| Formula | Space group | System | Functional | Calculated band gap [eV] | experiment |
|---|---|---|---|---|---|
| CoAlF6 | #225 | - | DFT (PBE) | 0.05 | - |
| chalcopyrite lithium gallium telluride | - | - | an optimally tuned hybrid with spin-orbit coupling | 2.70 | band gap 2.31 eV (chalcopyrite) |
| Re5Ru2B4 | #166 | - | r2SCAN meta-GGA | 0.00 | - |
| Na4OBr2 | #139 | - | r2SCAN meta-GGA | 2.68 | - |
| Ba5In4Te4S7 | #44 | - | DD-r2SCANH with spin-orbit coupling | 2.47 | band gap 2.13 eV (optical absorption edge) |
| RbMnTe2 | #119 | - | r2SCAN+rVV10 | 0.00 | - |
| Li6TeS2 | P-62m | - | HSEsol | 3.70 | - |
| SrCu2Se2 | Pnnm | - | HSE06+D3 | 1.47 | - |
| Lu3Hf4Nb3O20 | #2 | - | r2SCANh | 4.93 | - |
| CsBiGeS4 | #4 | - | HSE06 hybrid DFT | 2.56 | CsBiGeS4 (monoclinic): band gap 2.28 eV |
| GdIr2Pt3 | P6/mmm | - | r2SCAN meta-GGA | 0.00 | - |
| Rb2PdI5 | #12 | - | HSE06 hybrid DFT | 0.61 | - |
| Rb2BaMo2O8 | #166 | - | r2SCAN+rVV10 | 4.92 | optical gap 4.4 eV (UV/Vis-NIR absorption edge) |
| WMoO6 | #14 | start: r²SCAN | GW (G0W0 from r2SCAN) | 3.06 | - |
| CsCdSbS3 | #40 | - | HSE06 hybrid DFT | 3.19 | - |
| Hf(TeO3)F2 | #2 | - | DD-r2SCANH with spin-orbit coupling | 6.43 | - |
| BaBe2(BO3)2 | #2 | - | r2SCAN meta-GGA | 4.96 | - |
| K2Pd3O4 | #70 | - | HSE06 hybrid DFT | 2.71 | - |
| PTFE | #62 | - | HSE06 hybrid DFT | 6.92 | - |
| RbCr2HTe2 | P4/mmm | - | r2SCAN+rVV10 | 0.00 | - |
| Fe3Al2Si3 | P-1 | - | r2SCAN meta-GGA | 0.41 | band gap 0.18 eV (polycrystal, Arrhenius plot of resistivity) |
| LaZnAs | #194 | - | DFT (PBE) | 0.00 | - |
| Sr2Pt2Hg | Immm | - | r2SCAN meta-GGA | 0.00 | - |
| Rh2NbAl | #225 | - | DFT (PBE) | 0.00 | - |
| cesium nickel hexacyanoferrate(II) | #225 | - | r2SCAN+rVV10 | 3.13 | - |
| SrThBr6 | #148 | - | HSE06 hybrid DFT | 5.46 | - |
| Li7TlBi2Te | #107 | - | r2SCAN meta-GGA | 0.39 | - |
| potassium cesium antimonide | #225 | - | an optimally tuned hybrid with spin-orbit coupling | 2.04 | band gap 1.0 eV (cubic, AlCu2Mn type, p-type) |
| LiCu2O3 | #12 | - | r2SCAN meta-GGA | 0.00 | - |
| Li2ZnS2 | #115 | - | HSE06 hybrid DFT | 3.86 | - |
| NH4Br3 | #8 | - | HSE06 hybrid DFT | 2.72 | - |
| SrSe7O15 | #6 | - | HSE06 hybrid DFT | 4.20 | - |